Calculated properties

compound	space group	system	measured	theory	remark	workfunction [eV]
Bi₂AsTe (101̄0) surface	R3̄m	3.9 Å film	-	r²SCAN	doubtful	4.77
lanthanum gold zinc silicide LaAuZn₂Si	Imm2	(010) surface plane, 12.7 Å film	-	BEEF-vdW	-	3.94
tungsten molybdenum germanide WMo₂Ge₆	Immm	(010) surface plane, 8.2 Å film	-	HSEsol	-	4.56
gold silver sulfide AuAg₂S₂	I4/mmm	(101) surface plane, 10.8 Å film	-	r²SCAN	-	5.60
Fe2PtNi	I4/mmm	(100) surface, 3.6 Å film	-	PBEsol+SOC	-	4.78
ZrPtZnIn	F-43m	(110) surface, 9.3 Å film	-	PBEsol	doubtful	4.49
intermetallic AuCu₃Sn₂Bi₂ (112̄0) surface	P3m1	8.6 Å film	-	HSE06	-	4.45
MoReS₂Se₂	Pm	isolated sheet, 1 layer	-	TASK	-	4.25
cobalt germanide Co₂Ge₃	C2/c	(010) surface plane, 9.9 Å film	-	BEEF-vdW	-	4.67
CuIn₂AsS₂ (100) surface	I4̄m2	10.2 Å film	-	r²SCAN	-	4.46
Sc2TiRu3Si3	Amm2	(010) surface, 11.6 Å film	-	r2SCAN+rVV10	-	3.93
Sr4IrAu	P4/mmm	(101) surface, 4.2 Å film	-	PBEsol	doubtful	2.34
intermetallic Mg₂Zr₂Ti (110) surface	I4/mmm	4.3 Å film	-	PBEsol	-	3.65
tantalum selenide TaSe₂	R3̄m	isolated sheet, 1 layer	TaSe2 (P63/mmc): work function 5.5 eV (film, 4 layers, in-situ ultraviolet photoemission)	LDA+SOC	-	4.93
Ag5Al3	C2/m	(100) surface, 13.9 Å film	-	PBEsol	-	4.36
HfZr3N4	P4/mmm	(110) surface, 6.8 Å film	-	HSE06	-	2.03
intermetallic NbPt₆Ni₂ (100) surface	C2/m	11.0 Å film	-	vdW-DF3-opt2	-	5.41
intermetallic V₄Ru₄Ir₅ (101) surface	I4/m	10.5 Å film	-	r2SCAN+SOC	-	4.60
tantalum tungsten molybdenum phosphide TaW₂MoP₄	P6̄m2	(112̄0) surface plane, 8.1 Å film	-	HSE06	-	4.56
intermetallic RhPt₂	-	film with its surfaces parallel to the (001) planes, about 12 Å thick, with Ir for the outermost Pt	-	PBEsol	-	5.53
iridium boride IrB	P4/nmm	(100) surface plane, 12.8 Å film	-	HISS	-	5.06
intermetallic HfCu₂In	-	film with its surfaces parallel to the (110) planes, about 9 Å thick, with Ni for the outermost Cu	-	r²SCAN	-	4.18
intermetallic AuBi (101̄0) surface	P6₃/mmc	11.9 Å film	-	HSE06	-	3.95
intermetallic LaCuIn₂	-	film with its surfaces parallel to the (001) planes, about 11 Å thick (on the ordered crystal's own axes), with Cd for the outermost In	-	r²SCAN	-	3.92
hcp Al (101̄1) surface	-	6.5 Å film	Al (phase not stated): work function 4.25 eV (average of many determinations)	BLYP	-	3.49
intermetallic HfRuCoAl (110) surface	F4̄3m	6.5 Å film	-	r²SCAN	-	4.35
intermetallic MgZrPd₂ (110) surface	Fm3̄m	9.2 Å film	-	rVV10	-	4.12
intermetallic TaNb₂Mo₃ (101) surface	P4/mmm	9.1 Å film	-	r2SCAN+SOC	-	3.71
InAuZrTe3	-	(010) film, about 8 Å thick (on the ordered crystal's own axes), with Ag for the outermost In	-	PBEsol	-	4.28
intermetallic NbIr₄Al₅ (101) surface	P4/mmm	8.7 Å film	-	PBEsol	-	4.33
intermetallic FeRh₂Pt (100) surface	I4̄m2	7.6 Å film	-	PBEsol	-	5.04
tantalum niobium carbide Ta₂Nb₂C₃	R3̄m	(112̄0) surface plane, 7.8 Å film	-	HSE06	-	3.66